Calculated properties

compound	space group	system	lab value	functional	remark	result
GaAl$_2$As$_3$	No. 6	substitutional Zn impurity at the Al site (site 4 of 4), doped with 6.25% zinc	-	HSE06	-	calculated widest band gap in the vicinity of the Fermi level 1.981 eV; calculated E$_{gap}$ (HOMO-LUMO) 0.000 eV
ordered Sn$_{0.5}$Ge$_{0.5}$	No. 12	-	-	PET-OMAD-S (machine-learned potential)	-	ΔE$_f$ 0.0 eV atom⁻¹
HfZrTa$_2$Nb$_2$	No. 8	-	-	RPA@r2SCAN	-	ΔH$_{mix}$ relative to HfTaNb (P3m1) and ZrTaNb (P3m1) -1.769 meV atom⁻¹
LaPd$_5$Ag$_2$	No. 139	(100) surface plane, 10.4 Å thin film	-	r2SCAN	-	work function Φ 4.1 eV
wurtzite InAs	P63mc	Ti substituting for In, 1 in 18	-	LDA	doubtful: the moment doesn't fit the electron count, so bands are partly filled on this k-mesh	total magnetization of the cell 0.750 μ_B; largest single-site spin moment (m$_{max}$) 0.742 μ_B
MnFe$_2$PdNi$_2$	-	(110) film, thickness ≈ 7 Å, Re substituted for the outermost Mn	-	r2SCAN	doubtful	electronic density of states near the Fermi level (within about 0.2 eV) 0.835 states/eV per atom; electron spin polarization in an energy window around E$_F$ -45.53 %; largest single-site spin moment (m$_{max}$) 3.486 μ_B
TiNb$_2$Mn$_3$	No. 123	(110) surface plane, 6.4 Å thin film	-	mBEEF	doubtful	work function Φ 4.5 eV
Ti$_2$CN	No. 156	substitutional vanadium impurity at the Ti site (site 6 of 6), substituted fraction x = 1/24	-	r2SCAN	-	electronic density of states near the Fermi level (within about 0.4 eV) 0.285 states/eV per atom; electron spin polarization in an energy window around E$_F$ 1.56 %; largest single-site spin moment (m$_{max}$) 1.590 μ_B
scheelite-type LuVO4	I41/a	-	LuVO4 (I41/amd): band gap = 3.76 eV (optical absorption)	HSE06	-	calculated widest band gap in the vicinity of the Fermi level 4.176 eV; calculated E$_{gap}$ (HOMO-LUMO) 4.176 eV
Sr$_2$ZnAl$_3$	No. 8	-	-	OFR2	-	electronic density of states near the Fermi level (within about 0.2 eV) 0.409 states/eV per atom
Rb$_2$TeCl$_6$	No. 87	substitutional Sb impurity at the Te site, substituted fraction x = 1/4	undoped Rb2TeCl6 (Fm-3m): optical gap = 2.38 eV (300 K, diffuse reflectance)	HSE06	-	calculated widest band gap in the vicinity of the Fermi level 1.582 eV; calculated E$_{gap}$ (HOMO-LUMO) 0.944 eV; total magnetization of the cell 1 μ_B; largest single-site spin moment (m$_{max}$) 0.261 μ_B
YNi$_2$Cu	No. 166	-	-	PBEsol	-	calculated energy band gap 0.0 eV
MgCuIn4	I4/mcm	Li substituting for Mg, 1 in 4	-	rev-vdW-DF2	doubtful: it includes the strain energy of another functional's geometry	substitution energy -0.5 eV
Co6Hf2ZrSi6	C2/m	-	-	HSE06	-	electronic density of states near the Fermi level (within about 0.4 eV) 0.292 states/eV per atom
Fe$_4$Co$_3$PtNi$_2$	No. 38	-	-	r2SCAN	-	magnetization M 1.8 μB/atom
Eu$_2$Zn$_3$In	No. 8	-	-	r2SCAN	-	ΔE$_f$ -0.4 eV atom⁻¹